{"compound": "ScIrGa intermetallic", "space_group": "No. 62", "system": "(001) surface, 11.2-Å-thick slab", "method": "HSE06", "computed band gap [eV]": 0.0}
{"compound": "Fe₃Al₂ intermetallic", "space_group": "No. 43", "system": "(100) surface, 4.3-Å-thick slab", "method": "HSE06", "computed band gap [eV]": 0.0}
{"compound": "GdS2", "space_group": "P21/c", "system": "(001) surface, 7.8 Å film", "method": "HSE06", "computed band gap [eV]": 2.6}
{"compound": "Cu₃AgIn₃Sn intermetallic", "space_group": "No. 25", "method": "r2SCAN", "computed band gap [eV]": 0.0}
{"compound": "IrSn₄ intermetallic", "space_group": "No. 125", "system": "(100) surface, 9.5-Å-thick slab", "measured": "bulk IrSn4 (I41/acd): band gap 0 eV (a metal, no gap)", "method": "r2SCAN", "computed band gap [eV]": 0.0}
{"compound": "rubidium palladium fluoride (Rb₂PdF₆)", "space_group": "No. 225", "system": "(111) surface, 19.8-Å-thick slab", "method": "sX-LDA", "computed band gap [eV]": 5.2}
{"compound": "CsAgSnCl6", "space_group": "P312", "system": "(11-20) surface, 13.6 Å film", "method": "LDA", "computed band gap [eV]": 1.6}
{"compound": "gold aluminum sulfide (AuAlS₂)", "space_group": "No. 15", "system": "(001) surface, 11.7-Å-thick slab", "method": "PBEsol", "computed band gap [eV]": 1.5}
{"compound": "titanium silicide (Ti₂Si)", "space_group": "No. 194", "system": "(10-10) surface, 15.2-Å-thick slab", "method": "r2SCAN", "computed band gap [eV]": 0.0}
{"compound": "MgYPd₄Sn₂ intermetallic", "space_group": "No. 166", "system": "(10-10) surface, 5.3-Å-thick slab", "method": "HSE06", "computed band gap [eV]": 0.0}
{"compound": "manganese platinum antimonide (MnPt₃Sb₈)", "space_group": "No. 148", "system": "(0001) surface, 3.7-Å-thick slab", "method": "r2SCAN", "remark": "not the ground state", "computed band gap [eV]": 0.0}
{"compound": "Li₂ZnSiS₄", "space_group": "No. 82", "system": "(100) surface, 8.3-Å-thick slab", "measured": "bulk Li2ZnSiS4 (orthorhombic): band gap 3.9 eV", "method": "PBEsol", "computed band gap [eV]": 3.0}
{"compound": "CaZn2Sb2", "space_group": "Amm2", "measured": "CaZn2Sb2 (P-3m1): band gap 0.26 eV (polycrystal, thermal gap from the Seebeck maximum)", "method": "HSE06", "computed band gap [eV]": 0.0}
{"compound": "TiTa intermetallic", "space_group": "No. 129", "system": "(001) surface, 6.4-Å-thick slab", "method": "HSE06", "computed band gap [eV]": 0.0}
{"compound": "Ca₈Mg₂Rh intermetallic", "space_group": "No. 12", "method": "r2SCAN+SOC", "computed band gap [eV]": 0.0}
{"compound": "nickel nitride", "space_group": "No. 182", "system": "(11-20) surface, 9.1-Å-thick slab", "method": "HSE06", "computed band gap [eV]": 0.0}
{"compound": "Mg2Pd3Sn3", "space_group": "P63/mcm", "system": "(10-11) surface, 10.9 Å film", "method": "BEEF-vdW", "computed band gap [eV]": 0.0}
{"compound": "Zr₄CuC₂N", "space_group": "No. 166", "system": "(11-20) surface, 4.9-Å-thick slab", "method": "HISS", "computed band gap [eV]": 0.0}
{"compound": "CaCu₃Si₂Ge₂O₁₂", "space_group": "No. 12", "method": "PBEsol", "computed band gap [eV]": 0.9}
{"compound": "BaSr₄Ca₈ intermetallic", "space_group": "No. 12", "system": "(110) surface, 15.5-Å-thick slab", "method": "PBEsol", "computed band gap [eV]": 0.0}
{"compound": "In₃Se₂S₂", "space_group": "No. 12", "system": "(110) surface, 11.1-Å-thick slab", "method": "HSE06", "computed band gap [eV]": 0.0}
{"compound": "lanthanum palladium germanide (La₃Pd₃Ge)", "space_group": "No. 44", "method": "HSE06", "computed band gap [eV]": 0.0}
{"compound": "Bi₂AsS₂", "space_group": "No. 12", "method": "PBEsol", "remark": "doubtful: the gap is so narrow that the bands may be crossed or inverted", "computed band gap [eV]": 0.1}
{"compound": "Fr2HgF2Cl2", "space_group": "I4/mmm", "method": "HSE06", "computed band gap [eV]": 3.7}